Calculated properties

LDA run on hexagonal ordered Sn0.5Si0.5C in P63mc finished: mean electron mass = 0.32 electron masses
PBEsol run on Ge3Si7 in Imm2, +1.6% biaxial strain in the (001) plane, other dimensions held finished: mean distance to the nearest neighbour = 2.395 Å, shortest distance from Si to its first shell of neighbours = 2.383 Å, longest distance from Si to its first shell of neighbours = 2.420 Å
PBEsol run on yuanjiangite (AuSn), (11-20) in-plane biaxial strain of -3% finished: density of states within about 0.2 eV of the Fermi level = 0.341 states/eV per atom, energy relative to the unstrained cell = 17.49 meV/atom, mean in-plane stress, positive in tension = -4.286 GPa
LDA (VWN) run on Nb3MoS7Se in P3m1, +1.5% biaxial strain in the (0001) plane (remark: doubtful) finished: density of states within about 0.4 eV of the Fermi level = 0.543 states/eV per atom
MACE-MPA-0 (machine-learned potential) run on sulvanite Cu3NbS4 in P-43m, +2% uniaxial strain along [001] finished: volume = 21.7 Å³ per atom [measured: unstrained Cu3NbS4 (P-43m): volume 20.80 Å³/atom (294 K, diffraction)]
PBE run on tetragonal Hf4NbN5 in I4/mmm, (100) in-plane biaxial strain of -1.2% (remark: doubtful) finished: density of states within about 0.2 eV of the Fermi level = 0.336 states/eV per atom
SevenNet-l3i5 (machine-learned potential) run on monoclinic VCuI2F in C2/m, pressurized to 1.5 GPa finished: volume = 23.1 Å³ per atom
PBEsol run on orthorhombic MgZn2O3 in Imm2 finished: volume = 11.8 Å³ per atom